With DFT-r2SCAN, we obtain for an O atom (neighbours Ga at 1.88 Å (which has 4 O), Zn at 2.09 Å (5 O), In at 2.21 Å (4 O), In at 2.36 Å (5 O); 3.15 Å from the defect) at an O vacancy (charge +1; the missing O was bonded to 2 In and 1 Zn; nearest metals In at 1.9 Å, In at 1.9 Å, Zn at 2.9 Å, Zn at 3.4 Å and Ga at 3.6 Å) in amorphous InGaZnO4 (remark: a learned potential made the glass; this form is never the stable one in HSE06) a site-projected s spin magnetisation (PAW sphere) of 0.009 electrons and a p-orbital spin population in the atom's PAW sphere of 0.090 electrons.
Calculations on Ti at the coincidence interface of Ru(0001) with TiN(001) (one solute atom per 1.01 nm², matched at 16:11 surface cells, rotated by 4.3°, TiN strained by 3.1% and -0.2%) with RPBE (remark: the same calculation in r2SCAN missed its lab check; an idealized interface, with no sites tried inside the TiN) yield a Δ(2γ_int) per solute atom in the Rice-Wang model, solute on the Ru fracture surface (negative = embrittling) of 0.20 eV.
With rev-vdW-DF2, we obtain for MnP-type IrSi (space group Pnma) (remark: has imaginary modes) a volume per atom of 14.3 A^3/atom. As measured, it has a volume of 13.99 Å³/atom (diffraction).
Calculations on gaseous HfCl4(AsH3) (name: (arsine)tetrachlorohafnium) with r2SCAN-D4//ωB97X-D3(BJ) (remark: not checked against measurements) yield an IP_vert of 9.90 eV, an adiabatic IP of 9.37 eV, a VEA of 0.60 eV, an EA (adiabatic) of 1.11 eV and a VDE of the anion of 1.86 eV.
With ωB97M-V//ωB97X-D3(BJ), we obtain for gaseous OsI4 (name: osmium tetraiodide) (remark: not checked against measurements; probably a little low, as the bonds to iodine come out too short) a VEA of 2.88 eV and a VDE of the anion of 4.15 eV.
Calculations on the reaction Si-O + HF → Si-F + H-O of one molecule with one Si-O bond in phosphosilicate glass (P/Si molar ratio 0.125, simulated as Si32P4O74) (after reaction at a typical 1.61 Å bond between the Si under attack (4 O neighbors) and the leaving O (2 Si neighbors, bond angle 162°)) with r2SCAN+rVV10 (remark: the glass is a bond-switching model) yield a Si–O distance (attacked atom to leaving atom) of 3.14 Å, a Si(attacked)–F(molecule) distance of 1.58 Å, a separation between the incoming molecule's F and the transferred H of 3.18 Å and a distance between the leaving-group oxygen and the transferring hydrogen of 0.98 Å.
Calculations on Ru_3/CH3–Si(111) (one CH3 on each top-layer Si atom) with r2SCAN+rVV10 (remark: this method missed its lab check; reactions weren't searched for, so a lower one may exist) yield an energy of the surface-bond-breaking configuration relative to the lowest-energy intact configuration of -5.77 eV.
Calculations on a vdW heterojunction of 1L HfS2 on 1L H-MoTe2 with antiparallel AbA-BaC stacking order (stacking order: bottom → top, anions: uppercase, in-plane lattices: strained to match) with r2SCAN+rVV10 (remark: not checked against measurements; rough, as the gap is nearly or fully closed) yield a vertical separation between the closest atomic planes of neighboring layers of 3.350 Å, a potential step (top vacuum minus bottom vacuum) of -102.4 mV, an interlayer shear frequency ωS in the rigid-layer model of 12.4 1/cm, a rigid-layer compressional mode frequency of 27.6 1/cm and an interlayer electron transfer (bottom to top) of 3.48 ×10¹² cm⁻².
Calculations on Ta(CH3O)3 surface species on an Al3Ta(110) slab with aluminum termination with r2SCAN+rVV10//rev-vdW-DF2 (remark: the same calculation in rev-vdW-DF2 missed its lab check) yield a formation energy relative to Ta(s), CH4(g), H2O(g) and H2(g) of -0.23 eV.
Calculations on lithium at the magnesium position in normal spinel magnesium aluminium oxide with DD-RSH-CAM (remark: a lower state may be missing; this method missed its lab check on levels) yield an emission FWHM at room temperature for electron capture in charge state 0 of 0.94 eV.
Calculations on F_O in amorphous In-Ga-Zn-O (In:Ga:Zn = 2:1:3) (four-coordinate oxygen site, bonds of 2.05, 2.28 and 2.29 Å to In and 2.16 Å to Zn before the defect is introduced) with DFT-HSE06 (remark: a learned potential made the glass; not checked against measurements; one site in one model) yield an energy change on filling the oxygen vacancy from ½F2 (charge 0 before and +1 after, Fermi level at the conduction band edge, negative if favourable) of -4.35 eV and an energy change on filling the oxygen vacancy from ½F2 (charge +2 before and +1 after, Fermi level at the conduction band edge, negative if favourable) of -3.73 eV.
With PBEsol ΔSCF on r2SCAN+rVV10 geometries, we obtain for an N atom (bonded to 2 H and C, and to Ru of the surface) of intact adsorbed BuNH2 on Ru(0001), with a full layer of H in fcc hollows (coverage 0.99 per nm²) (remark: its lab check passed, but had no case like this) a N 1s binding energy (referenced to the Fermi level, calibrated to one measured line) of 399.38 eV.
With DFT-r2SCAN, we obtain for an O atom (bonded to 3 In and 1 Zn; 3.57 Å from the defect) at interstitial H (charge +1; as a hydroxyl; nearest metals Ga at 2.6 Å, In at 2.6 Å, Ga at 2.7 Å, In at 2.8 Å and In at 3.0 Å) in non-crystalline In–Ga–Zn oxide with [In]:[Ga]:[Zn] = 2:3:1 (remark: such values missed their lab check; a learned potential made the glass) a C_Q (e²qQ/h) of ¹⁷O of -2.18 MHz and an electric field gradient asymmetry parameter of 0.82.
With DFT-r2SCAN, we obtain for ruthenium at the zirconium position in t-zirconium(IV) oxide (remark: the spin is unsure) a number of unpaired electrons per defect of charge +4 of 2, a number of unpaired electrons per defect of charge +2 of 2, a number of unpaired electrons per defect of charge +1 of 3, a number of unpaired electrons per defect of charge -1 of 1, a number of unpaired electrons per defect of charge -4 of 0.0 and a Ru site-projected magnetic moment inside the PAW augmentation sphere, defect charge +4 of 1.26 Bohr magnetons.
Calculations on the reaction PhSH → SPh* + H* (by S-H scission, opening one of the surface's Si-O bonds; PhSH = benzenethiol) on methylated a-SiO2 representing SiOCH, with surface densities of 2.8 nm⁻² for Si-CH3 and 1.4 nm⁻² for OH (supercell area of 1.45 nm²) with HSE06-D3(BJ)//r2SCAN+rVV10 (remark: not checked against measurements; one patch of a glass that a learned potential made; the slab may have a lower form) yield an adsorbed-product state energy with respect to the isolated reactants of -1.41 eV.
With RPBE on r2SCAN+rVV10 geometries, we obtain for single Zn atom on suspended single-layer GaS with one V_S in the top face (remark: not checked against measurements; a trap on the path costs more to leave) a crossing barrier from the upper face to the lower face, with the landed adatom as initial state of 1.61 eV and a permeation barrier through the sheet from the lower side, relative to the adsorption site where the atom lands of 1.59 eV.
Calculations on one HCl molecule in amorphous phase of Si4O5N2 (one amorphous cell, at its Si7N1O6 ring bottleneck, nearest atom 2.02 Å from the center in the gas-free matrix, minimum penetrant–matrix distance H–O 2.05 Å) with r2SCAN+rVV10 (remark: a learned potential made the glass; for the intact gas, which may also react with the glass) yield a hop length d over the migration barrier of 7.2 Å, a Δr_max of the glass atoms (initial to final state of the jump) of 0.3 Å, a diffusion barrier of that individual hop from its less stable site, with coarser settings of 2.60 eV and a single-hop migration barrier from the deeper site (coarser settings) of 2.96 eV.
With optB88-vdW//rev-vdW-DF2, we obtain for the reaction HN(CH3)2* → N(CH3)2* + H* on N-terminated ε-TaN(10-11) (remark: the same calculation in rev-vdW-DF2 missed its lab check) a transition-state energy relative to the adsorbed reactant of 0.86 eV and a transition-state energy referenced to the vapour-phase reactant of -1.14 eV.
With r2SCAN+rVV10, we obtain for B/Ag(111) (single adatom) (remark: not checked against measurements) an Eb of the adatom relative to the free atom (negative = bound) of -3.119 eV.
With B3LYP-D4/C-PCM, we obtain for the intermediate in the aqueous oxidation of the Ge-Ge bond of GeH(GeH3)F-GeH3 (a cluster model of germanium) by peracetic acid (3 further explicit waters, etchant at 1 mol/L, multistep oxidation; at this point: adduct) a Ge–Ge distance to the leaving group of 2.441 Å, a d(Ge–O) of the new bond of 2.197 Å and a ∠(new ligand–central atom–leaving group) of 85 deg.
Calculations on MoBr4 on the (110) surface of molybdenum precovered with 14.3 zinc atoms per nm² (A = 1.12 nm²) with RPBE//rev-vdW-DF2 (remark: the same calculation in rev-vdW-DF2 missed its lab check on clean surfaces) yield a binding energy to the surface (negative if bound) of -0.77 eV.
Calculations on beryllium at the carbon position in 4H-carborundum (C(k) site, total magnetization 2 μ_B (q = 0) and 1 μ_B (q = -1)) with DFT-r2SCAN (remark: the same atoms are lower as another defect; the spin is unsure; such barriers missed their lab check, and real ones can be far lower) yield a Marcus barrier for conduction-band electron capture by the 0 charge state of 0.48 eV and a nonradiative hole capture barrier in the Marcus approximation, charge state -1 before capture of 0.50 eV.
Calculations on the gas-phase reaction BH2OC(CH3)(CHC(CH3)(O)) → BHOC(CH3)(CHC(CH3)(O)) + H with ωB97M(2)//PBE0-D3(BJ) (remark: not checked against measurements) yield a ΔH_298K of reaction of 250.8 kJ mol⁻¹.
Calculations on iron at the titanium position in titanium disilicide (space group Fddd) (cell axes in order of increasing length a, b, c) with DFT-PBEsol (remark: it's magnetic in only some functionals) yield a m_loc(Fe defect), sign relative to the total moment of the cell of 0.00 Bohr magnetons.
With r2SCAN-D4/SMD//B3LYP-D4, we obtain for the wet-etch reaction in which aqueous HF2⁻ breaks the Ge-Ge bond of germanium modeled as a Ge(OH)3-GeH3 cluster (with 3 extra explicit water molecules and 1 M etchant, via an associative route other than the lowest route identified) (remark: this method missed its lab check; ωB97M-V's barriers for Ge and SiGe are far above those from measured etch rates) a ΔG‡ at 25 °C (maximum rise in G from the reactants or any prior minimum) of 129.7 kJ mol⁻¹.
Calculations on the gas-phase reaction HfCp2Cl2 + Si(OH)2(OSiH3)2 → Hf(OSi(OH)(OSiH3)2)Cp2Cl + HCl (second reactant: a molecular model of a geminal silanol; surface modeled: silica) with r2SCAN-D4//ωB97X-D3(BJ) (remark: not checked against measurements) yield a 298 K reaction enthalpy of -3.5 kJ mol⁻¹.
Calculations on PdTiSi (space group Pnma) (r2SCAN-relaxed structure, b < a < c) with PBEsol + Boltzmann transport with a constant mean free path (remark: the same calculation in r2SCAN missed its lab check; a component's sign depends on the scattering that is assumed) yield an ordinary RH (B ∥ a, B → 0, 295 K) of -1.04 ×10⁻¹⁰ m³/C, an ordinary Hall effect (OHE) coefficient in a weak b-axis magnetic field at 295 K (negative for electrons) of 77.3 ×10⁻¹⁰ m³/C, a 295 K low-field ordinary Hall coefficient (B along c, electrons negative, holes positive) of 29.6 ×10⁻¹⁰ m³/C and an ordinary ⟨RH⟩ (295 K, B → 0, orientation average) of 35.3 ×10⁻¹⁰ m³/C.
With DFT-HSE06, we obtain for bromine at the oxygen position in bixbyite diindium trioxide (space group Ia-3) (lowest-energy structure taken separately for each charge) (remark: not checked against measurements) a relaxation volume of the defect with charge +3, electron chemical potential at the VBM of 20.8 Å³, a relaxation volume at charge +3, Fermi level at the bottom of the conduction band of 38.6 Å³, a minimum dE_f/dε over defect orientations for biaxial tensile strain in the (001) plane, q = +3, EF at the VBM of -280 meV/%, a maximum dE_f/dε over defect orientations for biaxial tensile strain in the (001) plane, q = +3, EF at the VBM of -147 meV/%, a minimum ∂E_form/∂ε over orientations, uniaxial tension along [110] with lateral relaxation, charge state +3, Fermi level at Ev of -99 meV/% and a max. dE_f/dε over orientations (uniaxial stress ∥ [110], tensile ε > 0, q = +3, EF = E_VBM) of -24 meV/%.
Calculations on initially bare a-Al2O3 with 9.9 HCl adsorbed per nm² (cell area 1.11 nm²) with r2SCAN+rVV10 (remark: a rebuilt layer, which a real surface needn't reach; one patch of a glass that a learned potential made) yield an initial mean Bader charge of surface Al later bonded to 1 added Cl of 2.58 e, a Q_Bader (mean, after modification) of surface Al bonded to 1 added Cl of 2.56 e, an average initial length of the Al–O back bonds left unbroken by the modification, for surface Al atoms that bond to 1 added Cl of 1.745 Å and an average length of the unbroken Al–O back bonds after surface modification, for surface Al atoms with 1 added Cl attached of 1.768 Å.
With transition-state theory with Eckart tunneling on ωB97M-V//ωB97X-D3(BJ), we obtain for the ligand-exchange pathway from MoF5 + BH3 to MoHF4 + BH2F in the gas phase (remark: not checked against measurements; in ωB97M-V at 300 °C it's limited by collisions, so only an upper bound; overstated, as the saddle lies below the reactants) a log10 of the fraction of collisions leading to reaction at 100 °C (high-pressure limit) of 0.0, a log10 of the fraction of collisions leading to reaction at 200 °C (high-pressure limit) of 0.0, a log10 of the fraction of collisions leading to reaction at 300 °C (high-pressure limit) of 0.0 and a log10 of the fraction of collisions leading to reaction at 400 °C (high-pressure limit) of 0.0.
Calculations on the reaction Ir(acac)(CO)2* → Ir(acac)(CO)* + CO* on Ir(111) precovered with 5.0 O per nm² (1.61 nm² cell, acac: acetylacetonate) with harmonic transition-state theory on r2SCAN+rVV10//rev-vdW-DF2 (remark: the same calculation in rev-vdW-DF2 missed its lab check on clean surfaces' barriers; may be too fast, as any rise to the separated fragments isn't counted) yield a log10(kf/s⁻¹) at 200 °C of 6.8, a log10(kf/s⁻¹) at 300 °C of 7.8, a log10(kf/s⁻¹) at 400 °C of 8.6 and a log10 of the reactive sticking probability at 300 °C, assuming no blocking by the layer of 0.0.
Calculations on the clean TiN(100) surface with an adsorbed Sb_6 cluster (prior to any reaction with the substrate) with r2SCAN+rVV10 (remark: this method missed its lab check) yield an energy of the heaped or upright form less the flat-lying form of -0.15 eV.